When C6H11Cl3O2 in P21/c, #14 (pressure: 1 GPa) is calculated with HSE06+D3, the lattice constant a is 12.30 Å, the lattice constant b is 4.868 Å, the lattice constant c is 15.96 Å, the density is 1.753 g/cm³, the mean distance to the nearest neighbour is 1.166 Å and the shortest distance from O to its first shell of neighbours is 0.979 Å.
We ran AM05 on Ti8SiC3 in R-3m and found that its density of states within about 0.4 eV of the Fermi level is 0.722 states/eV per atom.
We ran optB88-vdW on SnSeTe in I212121, #24 (remark: doubtful: it relaxed to a cell whose proportions differ from the given one's by over 8%) and found that its volume is 34.8 Å³ per atom.
When FeRu4CoAl6 in Amm2, #38 is calculated with HSE06 (remark: not the ground state; doubtful), the volume is 13.0 Å³ per atom.
We ran LDA on Co2NiGa in P4/mmm, #123 (↑↑ spin arrangement) and found that its calculated band gap is 0.00 eV.
When paramontroseite VO2 ((010) plane strained biaxially by -2.4%) is calculated with r2SCAN, the lattice constant a is 9.058 Å, the lattice constant b is 2.851 Å, the lattice constant c is 4.693 Å, the density is 4.546 g/cm³, the mean distance to the nearest neighbour is 1.830 Å and the shortest distance from O to its first shell of neighbours is 1.811 Å. Measurements on VO2 (Pnma) find a = 9.39, b = 2.93, c = 4.89 Å (diffraction, on the paper's own axes). Measurements on unstrained VO2 (paramontroseite, orthorhombic, Pnma) find a density of 4 g/cm³.
We ran TM on UFeAl in P-62m, #189 (remark: doubtful) and found that its volume is 15.9 Å³ per atom.
We ran LAK on ZnWO4 in I41/a, #88 (remark: doubtful: it includes the strain energy of another functional's geometry) and found that its formation energy is -2.14 eV per atom. When ZnWO4 (P2/c) is measured, the formation enthalpy is -293 kcal/mol (298 K).
When Cu2MnI4 in Fmm2, #42 is calculated with PBEsol (remark: doubtful), the mean electron effective mass is 3.26 electron masses.
We ran PBEsol on MnFe3 in Pmma (+4.5% uniaxial strain along [100]) and found that its density of states within about 0.2 eV of the Fermi level is 1.119 states/eV per atom, its spin polarisation near the Fermi level is 48.24 %, its largest spin moment on one atom is 2.225 μB, its energy relative to the unstrained cell is 18.48 meV/atom and its uniaxial stress, positive in tension is 12.13 GPa.
When Pd3PtNi6 in Pm (Pm order with 18% unlike pairs) is calculated with PBEsol, the volume is 12.3 Å³ per atom.
We ran mBEEF on PtBr3 in P321, #150 and found that its density of states within about 0.4 eV of the Fermi level is 0.442 states/eV per atom.
When Ca3BeN2O in P4/mmm, #123 is calculated with HSE06, the volume is 14.2 Å³ per atom.
When Sn2GePb in P-6m2 is calculated with MS2, the calculated band gap is 0.00 eV.
We ran PET-OMat-S (machine-learned potential) on 1T-PdSe2 in P-3m1 (+2% uniaxial strain along [1-100]) and found that its volume is 20.9 Å³ per atom. In the lab, unstrained PdSe2 (Pbca) shows a volume of 21.20 Å³/atom (diffraction).
We ran PBEsol on CrRu2 in C2/m, #12 ((001) plane strained biaxially by +2.4%) and found that its density of states within about 0.2 eV of the Fermi level is 1.076 states/eV per atom, its energy relative to the unstrained cell is 23.62 meV/atom and its mean in-plane stress, positive in tension is 12.36 GPa.